Simulation summary

Task: estimate the DFT-r2SCAN result for a neutral Ir vacancy (site 2 of 2) in Ir2PtNiSi4 in Pm (32-atom cell).
Answer: D(E) averaged from about 0.4 eV below to about 0.4 eV above EF 0.237 states/eV per atom

Task: estimate the DFT (LDA) result for O3TaW in Cm.
Answer: D(E) averaged from about 0.4 eV below to about 0.4 eV above EF 0.314 states/eV per atom

Task: estimate the MACE-MPA-0 (machine-learned potential) result for Si at the Ge position in MnP-type GePd in Pnma (sublattice concentration 1/16).
Answer: substitutional energy -0.15 eV

Task: estimate the DFT-PBE result for the As2CsZr2 (100) surface in I4/mmm (d_slab = 9.1 Å).
Answer: computed bandgap energy 0.00 eV

Q: What does SCAN give for the tetragonal scheelite BiO4V (001) surface (d_slab = 11.6 Å)?
A: The ionization energy is 7.54 eV.

Q: What does DFT-PBEsol give for the (111) surface of Nb in Im-3m (3.8 Å film)?
A: The ⟨dNN⟩ is 2.540 angstrom, the film thickness t from the outermost nuclear positions is 2.387 angstrom and the minimum interatomic distance is 2.387 angstrom.

Q: What does DFT-r2SCAN give for Ag2CuAl in Cm?
A: The lattice constant a is 9.526 angstrom, the cell length b is 2.964 angstrom, the c-axis lattice parameter is 4.561 angstrom, the calculated density is 8.404 g/cm^3, the ⟨dNN⟩ is 2.612 angstrom and the conventional unit cell angle β is 110.0 deg.

Task: estimate the SevenNet-0 (machine-learned potential) result for LaPd2P2 in Fmmm.
Answer: volume per atom 17.9 Å³/atom

Task: estimate the rev-vdW-DF2 result for the (11-20) surface of PtSeTe in P3m1 (9.8 Å film) (remark: doubtful: it includes the strain energy of another functional's geometry).
Answer: surface formation energy 1.08 J m-2

Q: What does MACE-MPA-0 (machine-learned potential) give for the FeSe (10-10) surface in P63/mmc (d_slab = 12.9 Å)?
A: The surface formation energy is 0.44 J m-2.

Task: estimate the PBE+D4 result for a neutral In vacancy defect (site 1 of 2) in ordered In0.5Al0.5P in P3m1 (calculated in a cell of 32 atoms).
Answer: maximum local spin moment 0.292 Bohr magnetons

Task: estimate the PET-MAD-S 1.6 (machine-learned potential) result for NbMo2 in Fmmm (remark: without LO-TO splitting).
Answer: highest Γ-point phonon frequency 209 1/cm

Q: What does DFT-PBE give for Fe substituting for Pt in PtCu2 in P-3m1 (1 in 9)?
A: The D(E) averaged from about 0.4 eV below to about 0.4 eV above EF is 0.436 states/eV per atom, the spin polarization near the Fermi level is -6.61 %, the net spin magnetisation per cell is 3.016 Bohr magnetons and the maximum local spin moment is 2.839 Bohr magnetons.

Q: What does DFT-PBE give for the Al2As3Ga4Sb3 (010) surface in Cm (d_slab = 18.8 Å) (remark: doubtful: it includes the strain energy of another functional's geometry)?
A: The surface formation energy is 0.53 J m-2.

Task: estimate the DFT-r2SCAN result for CrN2W in P-3m1.
Answer: computed bandgap energy 0.00 eV

Q: What does DFT-PBE give for GeSi2C2Sn in P3m1?
A: The lattice constant a is 3.523 angstrom and the c-axis lattice parameter is 8.816 angstrom.

Task: estimate the DFT-PBE result for β-BFe in Pnma.
Answer: D(E) averaged from about 0.4 eV below to about 0.4 eV above EF 0.782 states/eV per atom, spin polarization near the Fermi level -63.08 % and maximum local spin moment 1.198 Bohr magnetons
Measurements on BFe (Pnma) find an ordered moment of 1.1 μB (for Fe, 4 K, magnetisation).

Task: estimate the DFT-r2SCAN result for ordered Hf0.5Ti0.5O2 in P21/m.
Answer: computed maximum gap around the Fermi energy 4.059 eV and computed electronic gap between occupied and empty levels 4.059 eV
When Hf0.5Ti0.5O2 (orthorhombic, Pbcn) is measured, the optical gap is 3.42 eV (film, as deposited, indirect allowed transition, XPS Hf:Ti 0.48:0.52, optical absorption).

Q: What does r2SCAN+D3(BJ) give for S2Se4Sn3 in C2/m (remark: doubtful)?
A: The conduction-band effective mass is 0.38 m₀.

Task: estimate the PBE+D3(BJ) result for a freestanding sheet of MoS3TeV in Pm (layer count 1).
Answer: ΔEf -0.68 eV/atom

Task: estimate the DFT-r2SCAN result for Br2CsIPb in P4/mmm.
Answer: computed bandgap energy 1.79 eV

Task: estimate the DFT-PBE result for CdHg3Se4 in P-43m.
Answer: calculated density 6.991 g/cm^3, ⟨dNN⟩ 2.700 angstrom, lattice constant a 6.254 angstrom, average distance d_avg from Hg to the 4 nearest atoms 2.714 angstrom and average distance d_avg from Cd to the 4 nearest atoms 2.692 angstrom

Task: estimate the DFT-PBE result for the Cd5SSe2Te2 (11-20) surface in R3m (d_slab = 4.5 Å).
Answer: electron affinity (EA) 3.72 eV

Q: What does DFT-PBEsol give for N at the O position (site 2 of 3) in O5Ta2 in Cmmm (N doping level: 20%) (remark: doubtful: the moment doesn't fit the electron count, so bands are partly filled on this k-mesh)?
A: The net spin magnetisation per cell is 0.676 Bohr magnetons and the maximum local spin moment is 0.353 Bohr magnetons.

Task: estimate the DFT-PBE result for Sc at the Al position in zinc-blende AlN (sublattice concentration 1/27).
Answer: substitutional energy 0.26 eV

Task: estimate the SCAN result for AuK2Sb in Cmcm (remark: doubtful: it includes the strain energy of another functional's geometry).
Answer: ΔEf -0.63 eV/atom

Q: What does PBE+D3(BJ) give for a freestanding sheet of Sb2Se3 in Pnma (2L)?
A: The orientationally averaged effective hole mass (harmonic average) is 0.781 m₀.

Q: What does DFT (LDA) give for In4S2SeTe in Cm (remark: doubtful: it includes the strain energy of another functional's geometry)?
A: The ΔEf is -0.47 eV/atom.

Task: estimate the PET-OMat-S (machine-learned potential) result for P at the C position (3-fold site) in CGe2Si2Sn in P1 (sublattice concentration 1/6).
Answer: substitutional energy -2.39 eV

Task: estimate the r2SCAN+D3(BJ) result for a sheet of ZrSn3Se8 in P-3m1 (1 layer).
Answer: ionization energy 6.36 eV

Task: estimate the rev-vdW-DF2 result for NbReS8W2 in Pmm2.
Answer: D(E) averaged from about 0.4 eV below to about 0.4 eV above EF 0.371 states/eV per atom

Q: What does PW91 give for the BiTaTe4 (100) surface in Pmn21 (d_slab = 5.8 Å)?
A: The electron affinity (EA) is 4.32 eV.